Compound & Symmetry & System & Functional & Remark & Result & experiment \\
\hline
K2CaH3F & Immm & -1% biaxial strain parallel to (001) & LDA & - & theoretical bandgap 2.9 eV & - \\
TiIrRhSn & I-4m2 & - & HSE06 & doubtful: differences from other cells or methods may come from unequal k-meshes, smearings or other settings & minimum optical phonon frequency ω_min at the Γ point (imaginary modes negative) 119.3 cm⁻¹ & - \\
LuAlTa2O8 & Imm2 & - & MS1 & - & reciprocal of the direction-averaged inverse hole effective mass 2.677 m0 & - \\
FeIr3 & P4/mmm & - & GGA-PBEsol & - & net magnetic moment μ 0.0 Bohr magnetons per atom & - \\
BC8 Si & - & -3% (001) biaxial strain, out-of-plane dimension fixed & WC & - & theoretical bandgap 0.0 eV & unstrained Si (Ia-3): band gap 0.03 eV (far-infrared transmission) \\
Ir2PdAl3 & P4/mmm & - & WC & - & electronic DOS in a window of about ±0.2 eV centered on the Fermi energy 0.188 states/eV per atom & - \\
MgGaAlSeSTe2 & P1 & +1.5% (010) biaxial strain, out-of-plane dimension fixed & HSE06 & - & theoretical bandgap 2.6 eV & - \\
MgPt4AgSb & P4/mmm & - & PET-OMat-S (machine-learned potential) & - & minimum optical phonon frequency ω_min at the Γ point (imaginary modes negative) 62.88 cm⁻¹ & - \\
Au2In & Cmcm & - & vdW-DF3-opt1 & - & cell volume per atom 20 Å^3/atom & - \\
Au2AlAsS4 & P1 & - & r²SCAN & doubtful: it relaxed to a cell whose proportions differ from the given one's by over 8% & m_e* 1.77 m0 & - \\
Ba4N2FI & R-3m & - & GGA-PBEsol & without LO-TO splitting & top zone-centre optical mode 406 cm⁻¹ & - \\
Ni2Al & Cmc21 & - & r²SCAN & - & ρ_calc 6.869 g/cm³; average nearest-neighbour interatomic distance 2.437 Å; a-axis length 2.586 Å; cell parameter along the b axis 8.119 Å; lattice parameter c 6.650 Å; d_avg (Ni site to first-shell neighbours) 2.506 Å & - \\